How well do first-principles methods describe SiAs2 (Pbam)?

Density. Calculations give 4.63 g/cm³ with HSE06+D3. Measurements give 4.3 g/cm³.

Formation energy. Calculations give -0.083 eV/atom with HSE06+D3. Experiment gives -11.1 kJ/mol, or -0.03835 eV/atom (formation enthalpy, 298 K, direct synthesis drop calorimetry).